AgI3 [R-3m]
functional: HSE06 hybrid DFT
calculated minimum vertical band gap: 1.114 eV

NaSbSe2 [R-3m], +1.5% biaxial strain in the (11-20) plane, other dimensions held
functional: r2SCAN meta-GGA
calculated minimum vertical band gap: 1.200 eV
lab value: unstrained NaSbSe2 (Fm-3m): band gap = 1.3 eV (298 K, approximate)

ordered Ga₀.₇₅Al₀.₂₅As [Cm]
functional: TASK
calculated minimum vertical band gap: 1.161 eV
lab value: Ga0.75Al0.25As (alloy, F-43m): band gap = 1.81 eV (film, 300 K, direct, reflectivity)

CdSiF6 [R-3], +2% biaxial strain in the (10-10) plane
functional: GLLB-SC
calculated minimum vertical band gap: 9.262 eV

Li2SrPbP2 [P-3m1]
functional: HSE06 hybrid DFT
calculated minimum vertical band gap: 1.368 eV
median photon energy of the optical transitions: 3.200 eV

LaCuOS [P4/nmm], at 5 GPa
functional: HSE06 hybrid DFT
calculated minimum vertical band gap: 2.812 eV
lab value: LaCuOS (tetragonal layered LaCuOS-type, P4/nmm) at ambient pressure: band gap = 3.14 eV (powder, optical absorption edge)

C₂F₆O₃ [P1̄], at 1.5 GPa
functional: HSE06+D3(BJ)
calculated minimum vertical band gap: 7.858 eV

SrCoO₆I [P312]
functional: DD-RSH-CAM
calculated minimum vertical band gap: 7.043 eV

Ge₄SSeTe₂ [R3̄m]
functional: HSE06 hybrid DFT
calculated minimum vertical band gap: 0.524 eV

rubidium palladium carbide (Rb₂PdC₂) [P3̄m1], on the lattice of K2PdC2
functional: evGW@r2SCAN
calculated minimum vertical band gap: 2.993 eV
lab value: unstrained Rb2PdC2 (P-3m1): smallest direct gap = 2.77 eV (powder, diffuse reflectance)

potassium oxide (K₂O) [Pnma]
functional: HSE06 hybrid DFT
calculated minimum vertical band gap: 3.616 eV

potassium lithium thorium oxide (K₂Li₂ThO₄) [C2/m], -2.25% biaxial strain in the (001) plane
functional: HSE06 hybrid DFT
calculated minimum vertical band gap: 4.895 eV

gallium arsenide (GaAs) [P4₂/mnm]
functional: DFT (PBEsol)
calculated minimum vertical band gap: 0.427 eV
lab value: GaAs (F-43m): band gap = 1.42 eV (300 K, bulk)

cesium rubidium lithium fluoride (Cs₂Rb₃LiF₆) [C2]
functional: BLYP
calculated minimum vertical band gap: 4.995 eV

dehydroxylated pyrophyllite (Al₂Si₄O₁₁), +0.75% biaxial strain in the (001) plane
functional: HSE06+D3(BJ)
calculated minimum vertical band gap: 6.140 eV
E_strained − E_unstrained: 1.287 meV atom⁻¹
average of the two in-plane principal stresses (tension taken as positive): 2.193 GPa

Sr₂BiSbO₆ [R3̄]
functional: r2SCAN meta-GGA
calculated minimum vertical band gap: 3.410 eV